First-principles data

We ran r²SCAN on NiAs-type CrSe (space group P63/mmc) (remark: not the ground state; doubtful: it includes the strain energy of another functional's geometry) and found that its formation energy per atom is -0.7 eV per atom. When CdCuSSe (space group Pmm2) is calculated with GGA-PBEsol, the formation energy per atom is -0.3 eV per atom. When Sn₂LaKO₆ (space group Fm3̄m) is calculated with PBEsol+D3(BJ) (remark: doubtful: it includes the strain energy of another functional's geometry), the formation energy per atom is -2.2 eV per atom. When perovskite YGaO3 (space group Pnma) is calculated with r2SCAN+rVV10, the formation energy per atom is -3.1 eV per atom. We ran GGA-PBEsol on SnZnAg₆ (space group Pmm2) and found that its formation energy per atom is 0.0 eV per atom. When InAgPdTi (space group F4̄3m) is calculated with GGA-PBEsol, the formation energy per atom is -0.2 eV per atom. When Ti₂WNbO₈ (space group Cm) is calculated with DFT-LDA (remark: doubtful: it includes the strain energy of another functional's geometry), the formation energy per atom is -3.0 eV per atom. When IrRuSi2 (space group Pmn21) is calculated with MACE-MPA-0 (machine-learned potential), the formation energy per atom is -0.7 eV per atom. When ordered Zr₀.₂₅Ti₀.₇₅Si (space group Pmm2) is calculated with revPBE (remark: doubtful: it includes the strain energy of another functional's geometry), the formation energy per atom is -0.5 eV per atom. When InYN₂ (space group P3̄m1) is calculated with PET-OMat-S (machine-learned potential), the formation energy per atom is -0.8 eV per atom. When NiCo (space group Pm3̄m) is calculated with DFT-LDA (remark: doubtful: it includes the strain energy of another functional's geometry), the formation energy per atom is 0.2 eV per atom. When iron platinum (FePt) (space group R3̄m) is calculated with MACE-MPA-0 (machine-learned potential), the formation energy per atom is -0.1 eV per atom. Experiment gives FePt (P4/mmm) a formation enthalpy of -45.9 kJ/mol (give or take 0.02). When AlGaN2 (space group C2/m) is calculated with SevenNet-0 (machine-learned potential) (remark: doubtful: it includes the strain energy of another functional's geometry), the formation energy per atom is -0.5 eV per atom. When GaAl2P3 (space group Cmc21) (Cmc21 order with 56% unlike pairs) is calculated with GGA-PBE, the formation energy per atom is -0.6 eV per atom. When ordered Cs₀.₅Li₀.₅TaO₃ (space group R3m) is calculated with GGA-PBE, the formation energy per atom is -2.5 eV per atom. When WC (space group P63mc) is calculated with GGA-PBEsol, the formation energy per atom is 0.5 eV per atom. Experiment gives WC (simple hexagonal metal sublattice, P-6m2) a formation enthalpy of -41 kJ/mol (298 K). When GaIn₂ScO₆ (space group R3) is calculated with SevenNet-0 (machine-learned potential), the formation energy per atom is -2.1 eV per atom. When YSi₂TaO₈ (space group I4̄m2) is calculated with GGA-PBEsol (remark: doubtful: it includes the strain energy of another functional's geometry), the formation energy per atom is -3.0 eV per atom. We ran GGA-PBE on Ta2Ru3Co3 (space group Pmmm) and found that its formation energy per atom is -0.2 eV per atom. When collapsed tetragonal Fe₂LaAs₂ is calculated with LAK (remark: doubtful: it includes the strain energy of another functional's geometry), the formation energy per atom is -0.2 eV per atom. We ran r²SCAN on Nb₂CTi (space group R3̄m) and found that its formation energy per atom is -0.4 eV per atom. When Sn₈Ni₃Co (space group P4/mmm) is calculated with GGA-PBE (remark: doubtful: it includes the strain energy of another functional's geometry), the formation energy per atom is -0.1 eV per atom. We ran SCAN on LaNaI₄ (space group Pmc2₁) (remark: doubtful: it includes the strain energy of another functional's geometry) and found that its formation energy per atom is -1.7 eV per atom. We ran SevenNet-l3i5 (machine-learned potential) on Zn₂MgO₃ (space group Cc) and found that its formation energy per atom is -1.8 eV per atom.